Compound, Space group, Case, lab value, Theory, Remark, Result
CoSi, F-43m, -, -, revPBE, -, density of states within about 0.2 eV of the Fermi level 0.488 states/eV per atom; mean Fermi velocity 5.838 10⁵ m/s
Mn2Al2PbGe, P4mm, -, -, MS2, -, density of states within about 0.2 eV of the Fermi level 0.304 states/eV per atom; spin polarisation near the Fermi level -52.12 %; largest spin moment on one atom 1.826 μB
In3Te2S, P-3m1, -, -, RPBE+D3, -, density of states within about 0.2 eV of the Fermi level 0.434 states/eV per atom
MgAlCH, P4/mmm, +1.5% uniaxial strain along [110], -, RPBE, -, "density of states within about 0.2 eV of the Fermi level 0.114 states/eV per atom; energy relative to the unstrained cell 1.024 meV/atom; uniaxial stress, positive in tension 2.115 GPa"
Ru3Ni, Pmmm, -, -, DFT-PBEsol, -, density of states within about 0.2 eV of the Fermi level 1.207 states/eV per atom; mean Fermi velocity 3.773 10⁵ m/s
fcc Cu, -, -, melting point 1356 K (secondary reference point), DFT-PBEsol, -, density of states within about 0.2 eV of the Fermi level 0.297 states/eV per atom; mean Fermi velocity 10.96 10⁵ m/s; melting point 1409 K
ScNbNi2, Pm, -1.5% uniaxial deformation along [001], -, DFT-PBE, -, "density of states within about 0.2 eV of the Fermi level 0.817 states/eV per atom; mean Fermi velocity 1.925 10⁵ m/s; energy relative to the unstrained cell 0.715 meV/atom; uniaxial stress, positive in tension -0.929 GPa"
SrGaAl2Si, P-3m1, -1% uniaxial deformation along [1-100], -, RPBE, -, density of states within about 0.2 eV of the Fermi level 0.294 states/eV per atom
Mn2ZnAl, P4/mmm, -, -, DFT-PBEsol, -, density of states within about 0.2 eV of the Fermi level 0.684 states/eV per atom; mean Fermi velocity 3.711 10⁵ m/s; spin polarisation near the Fermi level -46.77 %; largest spin moment on one atom 2.456 μB
Ru3Ir, Pmm2, -, -, vdW-DF2, -, density of states within about 0.2 eV of the Fermi level 1.013 states/eV per atom
SnV2CGe2, I-4m2, -, -, DFT-PBEsol, -, density of states within about 0.2 eV of the Fermi level 0.654 states/eV per atom
PtIrNi2Si4, Pm, -, -, DFT-r2SCAN, -, density of states within about 0.2 eV of the Fermi level 0.265 states/eV per atom
TiCrC2, R-3m, +0.8% biaxial strain in the (11-20) plane, -, DFT-r2SCAN, -, density of states within about 0.2 eV of the Fermi level 0.438 states/eV per atom; mean Fermi velocity 3.121 10⁵ m/s
Nb2W3, Fmmm, (001) plane strained biaxially by +3%, -, AM05, -, "density of states within about 0.2 eV of the Fermi level 0.548 states/eV per atom; energy relative to the unstrained cell 33.06 meV/atom; mean in-plane stress, positive in tension 10.38 GPa"
bcc Au, -, -, -, DFT-PBE, doubtful, density of states within about 0.2 eV of the Fermi level 0.291 states/eV per atom
Nb2AsP, Imm2, -1.5% biaxial strain in the (001) plane, -, DFT-PBEsol, -, "density of states within about 0.2 eV of the Fermi level 0.186 states/eV per atom; energy relative to the unstrained cell 8.488 meV/atom; mean in-plane stress, positive in tension -5.401 GPa"
Pd3Ni3In2Sb2, Pmm2, -, -, LAK, -, density of states within about 0.2 eV of the Fermi level 0.477 states/eV per atom
Ti4Ru5Ni, P4/mmm, -, -, DFT-r2SCAN, -, density of states within about 0.2 eV of the Fermi level 0.475 states/eV per atom; spin polarisation near the Fermi level -16.06 %; largest spin moment on one atom 1.014 μB
MoReTe4, P-6m2, at 8 GPa, -, rev-vdW-DF2, -, density of states within about 0.2 eV of the Fermi level 0.580 states/eV per atom
SrCaTa2O6, P4/mmm, -, -, DFT-PBE, -, density of states within about 0.2 eV of the Fermi level 0.247 states/eV per atom
Bi2O3, P42/mcm, -, -, DFT-PBEsol, -, density of states within about 0.2 eV of the Fermi level 0.064 states/eV per atom
YSc, P-6m2, -1.2% biaxial strain in the (0001) plane, -, DFT-PBE, -, "density of states within about 0.2 eV of the Fermi level 1.990 states/eV per atom; mean Fermi velocity 2.268 10⁵ m/s; energy relative to the unstrained cell 2.596 meV/atom; mean in-plane stress, positive in tension -1.217 GPa"
YCo5, P6/mmm, (0001) plane strained biaxially by -1.5%, "unstrained YCo5 (CaCu5 type, P6/mmm): ordered moment 1.72 μB (for Co, 3g site, neutron diffraction)", DFT-r2SCAN, -, "density of states within about 0.2 eV of the Fermi level 1.158 states/eV per atom; spin polarisation near the Fermi level -77.02 %; largest spin moment on one atom 1.776 μB; energy relative to the unstrained cell 3.729 meV/atom; mean in-plane stress, positive in tension -3.300 GPa"
CaPt2P2, I4/mmm, -, -, optB88-vdW, -, density of states within about 0.2 eV of the Fermi level 0.378 states/eV per atom
SrGe2Si2, P-3m1, -, -, PW91, -, density of states within about 0.2 eV of the Fermi level 0.221 states/eV per atom
AgBi2, I4/mmm, -, -, DFT-PBEsol, -, density of states within about 0.2 eV of the Fermi level 0.524 states/eV per atom; mean Fermi velocity 9.265 10⁵ m/s
WMoGe2Si2, Cm, "+2.4% (010) biaxial strain, out-of-plane dimension fixed", -, DFT-PBEsol, -, "density of states within about 0.2 eV of the Fermi level 0.202 states/eV per atom; energy relative to the unstrained cell 24.05 meV/atom; mean in-plane stress, positive in tension 10.68 GPa"
Co2Cu, P4/mmm, -, -, DFT-PBEsol, -, density of states within about 0.2 eV of the Fermi level 1.368 states/eV per atom; mean Fermi velocity 2.582 10⁵ m/s; spin polarisation near the Fermi level -80.90 %; largest spin moment on one atom 1.726 μB
TiNiSi4, R-3m, -3% uniaxial deformation along [1-100], -, DFT-PBEsol, -, "density of states within about 0.2 eV of the Fermi level 0.341 states/eV per atom; energy relative to the unstrained cell 6.408 meV/atom; uniaxial stress, positive in tension -4.530 GPa"
HfSnSe2Te2, -, "ultrathin sheet, uniaxially strained in-plane by +2%, normal to a shortest lattice vector", -, DFT-PBE, -, "density of states within about 0.2 eV of the Fermi level 0.254 states/eV per atom; energy relative to the unstrained cell 2.487 meV/atom; uniaxial stress, positive in tension 0.794 N/m"
LiCaPb, P-6m2, -, -, DFT-r2SCAN, -, density of states within about 0.2 eV of the Fermi level 0.368 states/eV per atom
VZrGe2, Cmmm, at 5 GPa, -, DFT (LDA), -, density of states within about 0.2 eV of the Fermi level 0.687 states/eV per atom; mean Fermi velocity 3.101 10⁵ m/s